Calculated properties

crystal	symmetry	case	theory	remark	result	measured
(11-20)-oriented Ir2GaPb surface	P-6m2	3.9-Å-thick slab	optB88-vdW	doubtful: it includes the strain energy of another functional's geometry	E_surf 1.1 J/m2	-
(010)-oriented orthorhombic zinc monoarsenide surface	-	7.3-Å-thick slab	HSE06@PBE	-	computed bandgap 1.7 eV	bulk ZnAs (Pbca): band gap 0.9 eV (diffuse reflectance)